| Crystal | Symmetry | Case | lab value | Functional | Remark | Result |
|---|---|---|---|---|---|---|
| Ag3Au3In2 | C2 | +3% biaxial strain in the (001) plane | - | DFT (r2SCAN) | - | electronic DOS in a window of about ±0.4 eV centered on the Fermi energy 0.299 states/eV per atom; half-trace of the in-plane stress tensor (compression negative) 2.346 GPa |
| trigonal W3ReS7Te | P3m1, no. 156 | - | - | r²SCAN+D3(BJ) | - | electronic DOS in a window of about ±0.4 eV centered on the Fermi energy 0.289 states/eV per atom |
| rhombohedral Ge5Te6 | R-3m, no. 166 | +1% biaxial strain parallel to (0001) | - | r²SCAN+rVV10 | - | electronic DOS in a window of about ±0.4 eV centered on the Fermi energy 0.462 states/eV per atom; strain energy E_s 1.372 meV per atom; half-trace of the in-plane stress tensor (compression negative) 0.734 GPa |
| monoclinic Co2Cu5Ni5 | C2/m, no. 12 | - | - | optPBE-vdW | - | electronic DOS in a window of about ±0.4 eV centered on the Fermi energy 1.102 states/eV per atom; spin polarization near the Fermi level -53.58 %; largest single-site spin moment (m_max) 1.682 μ_B |
| SrMg2AlGe | I4mm | on the lattice of SrMg2SnGe | - | DFT (r2SCAN) | doubtful: the average over energy may be far from the value at the Fermi level itself, and can even change the other way | electronic DOS in a window of about ±0.4 eV centered on the Fermi energy 0.296 states/eV per atom |
| tetragonal CrRh12Zn3 | P4/mmm, no. 123 | - | - | DFT (r2SCAN) | - | electronic DOS in a window of about ±0.4 eV centered on the Fermi energy 0.988 states/eV per atom; spin polarization near the Fermi level 9.81 %; largest single-site spin moment (m_max) 2.427 μ_B |
| monoclinic InGeSb | Cm, no. 8 | constrained to the InSnSb lattice | - | DFT (r2SCAN) | - | electronic DOS in a window of about ±0.4 eV centered on the Fermi energy 0.449 states/eV per atom |
| orthorhombic Ba2SrY3Ag3Ga3 | Imm2, no. 44 | - | - | HSE12 | - | electronic DOS in a window of about ±0.4 eV centered on the Fermi energy 0.534 states/eV per atom |
| orthorhombic Ca2PdPt5Al4 | Cmmm, no. 65 | - | - | HSEsol | doubtful | electronic DOS in a window of about ±0.4 eV centered on the Fermi energy 0.205 states/eV per atom |
| orthorhombic Mo2WPt6Cu3 | Cmmm, no. 65 | +2% biaxial strain in (001), no Poisson relaxation | - | HISS | - | electronic DOS in a window of about ±0.4 eV centered on the Fermi energy 0.375 states/eV per atom |
| orthorhombic MgAgZn2Se4 | Ama2, no. 40 | - | - | DFT (r2SCAN) | - | electronic DOS in a window of about ±0.4 eV centered on the Fermi energy 0.390 states/eV per atom; Voigt–Reuss–Hill shear modulus 14.56 GPa; polycrystalline Young's modulus (Hill) 40.27 GPa; ν (Hill average) 0.383; longitudinal sound speed in the polycrystalline material 3.946 km/s; aggregate shear-wave velocity V_S 1.721 km/s |
| trigonal NaBa3Ta2O9 | P-3m1, no. 164 | +5.4% [1-100]/[11-20] shear strain | - | hybrid DFT (HSE06) | - | electronic DOS in a window of about ±0.4 eV centered on the Fermi energy 0.489 states/eV per atom; strain energy E_s 7.186 meV per atom; shear stress component 3.005 GPa |
| tetragonal Ca2Nb2Ni11Pd | I4/mmm, no. 139 | - | - | DFT (r2SCAN) | - | electronic DOS in a window of about ±0.4 eV centered on the Fermi energy 0.790 states/eV per atom |
| orthorhombic Na2CuSbS4 | Pmm2, no. 25 | - | - | DFT (r2SCAN) | - | electronic DOS in a window of about ±0.4 eV centered on the Fermi energy 0.396 states/eV per atom; spin polarization near the Fermi level -44.70 %; largest single-site spin moment (m_max) 0.353 μ_B; relative energy E_rel (reference: I-42m ordering) 127.3 meV per atom |
| Hf2Sn3Se10 | C2/m | +0.75% biaxial strain in the (001) plane | - | rev-vdW-DF2 | - | electronic DOS in a window of about ±0.4 eV centered on the Fermi energy 0.333 states/eV per atom; strain energy E_s 0.591 meV per atom; half-trace of the in-plane stress tensor (compression negative) 0.515 GPa |
| hexagonal La5ZnPb3 | P63/mcm, no. 193 | - | - | DFT (PBEsol) | - | electronic DOS in a window of about ±0.4 eV centered on the Fermi energy 1.134 states/eV per atom |
| monoclinic WTa2Al8 | C2/m, no. 12 | -3% [001] uniaxial strain, lateral dimensions fixed | - | DFT (r2SCAN) | - | electronic DOS in a window of about ±0.4 eV centered on the Fermi energy 0.334 states/eV per atom; strain energy E_s 11.54 meV per atom; longitudinal stress in uniaxial tension (+) or compression (−) -8.244 GPa |
| TiAl2 | I41/amd | at 15 GPa | - | LAK | - | electronic DOS in a window of about ±0.4 eV centered on the Fermi energy 0.356 states/eV per atom |
| hexagonal U2Cr3Si | P63/mmc, no. 194 | - | - | hybrid DFT (HSE06) | - | electronic DOS in a window of about ±0.4 eV centered on the Fermi energy 0.754 states/eV per atom |
| hexagonal TiNi3Ge2 | P63/mmc, no. 194 | -1.6% axial strain in the [0001] direction | - | DFT (PBEsol) | - | electronic DOS in a window of about ±0.4 eV centered on the Fermi energy 0.690 states/eV per atom; strain energy E_s 2.423 meV per atom; longitudinal stress in uniaxial tension (+) or compression (−) -3.757 GPa |
| trigonal ordered TaReS3.5Te0.5 | P3m1, no. 156 | - | - | rev-vdW-DF2 | - | electronic DOS in a window of about ±0.4 eV centered on the Fermi energy 0.665 states/eV per atom |
| cubic CuVO3 | Im-3, no. 204 | +1.6% biaxial strain parallel to (111) | - | DFT (r2SCAN) | - | electronic DOS in a window of about ±0.4 eV centered on the Fermi energy 0.515 states/eV per atom; strain energy E_s 5.145 meV per atom; half-trace of the in-plane stress tensor (compression negative) 5.685 GPa |
| Zr3TaV8 | R3m | - | - | DFT (r2SCAN) | - | electronic DOS in a window of about ±0.4 eV centered on the Fermi energy 1.671 states/eV per atom |
| orthorhombic AuCuS | Cmcm, no. 63 | - | - | DFT (LDA) | - | electronic DOS in a window of about ±0.4 eV centered on the Fermi energy 0.069 states/eV per atom |
| trigonal Ti2WSi3C6 | P3m1, no. 156 | - | - | DFT (r2SCAN) | - | electronic DOS in a window of about ±0.4 eV centered on the Fermi energy 0.208 states/eV per atom |
| pyrochlore Lu2V2O7 | - | external pressure of 4 GPa | Lu2V2O7 (Fd-3m) at ambient pressure: ordered moment = 0.95 μB (powder, for V, 5 K, SQUID saturation moment per V) | DFT (r2SCAN) | - | electronic DOS in a window of about ±0.4 eV centered on the Fermi energy 0.226 states/eV per atom; spin polarization near the Fermi level 99.97 %; largest single-site spin moment (m_max) 1.007 μ_B |
| W3VS2Se4Te2 | P3m1 | - | - | rev-vdW-DF2 | - | electronic DOS in a window of about ±0.4 eV centered on the Fermi energy 0.238 states/eV per atom; spin polarization near the Fermi level -12.73 %; largest single-site spin moment (m_max) 0.808 μ_B |
| trigonal Pt2PdMn3 | P3m1, no. 156 | in the ferromagnetic phase | - | rev-vdW-DF2 | - | electronic DOS in a window of about ±0.4 eV centered on the Fermi energy 1.278 states/eV per atom; spin polarization near the Fermi level 20.25 %; largest single-site spin moment (m_max) 3.423 μ_B |
| TaSe2 | P-6m2 | +3% biaxial strain in the (0001) plane | - | r²SCAN+rVV10 | - | electronic DOS in a window of about ±0.4 eV centered on the Fermi energy 0.678 states/eV per atom |
| BaV4O6 | P4/mmm | - | - | hybrid DFT (HSE06) | - | electronic DOS in a window of about ±0.4 eV centered on the Fermi energy 0.172 states/eV per atom |
| orthorhombic NiGe2 | Cmce, no. 64 | +1.5% [100]/[010] shear strain | - | vdW-DF-cx | - | electronic DOS in a window of about ±0.4 eV centered on the Fermi energy 0.369 states/eV per atom |
| monoclinic NiAlCl6 | C2/m, no. 12 | +3% biaxial strain parallel to (100) | - | rev-vdW-DF2 | - | electronic DOS in a window of about ±0.4 eV centered on the Fermi energy 0.361 states/eV per atom; spin polarization near the Fermi level 81.83 %; largest single-site spin moment (m_max) 0.683 μ_B; strain energy E_s 9.015 meV per atom; half-trace of the in-plane stress tensor (compression negative) 2.404 GPa |